Li2CuW2O8 (P-1): theory against experiment

Volume
- measured: 10.64 Å³/atom (diffraction)
- calculated, r²SCAN: 10.68 Å³/atom
- calculated, LDA+U: 10.09 Å³/atom
- calculated, HSE06: 10.84 Å³/atom
- calculated, r2SCAN+U: 10.69 Å³/atom
- calculated, PBE: 11.26 Å³/atom
- calculated, PET-OMat-S (machine-learned potential): 11.36 Å³/atom
- calculated, SevenNet-0 (machine-learned potential): 11.38 Å³/atom

Curie-Weiss temperature
- measured: -12 K (roughly, from the susceptibility above 80 K, on a polycrystal)
- calculated, r2SCAN+U: -6 K

Highest zone-center phonon (calculated without LO-TO splitting)
- measured: 908 cm⁻¹ (powder, infrared absorption)
- calculated, r²SCAN: 895 cm⁻¹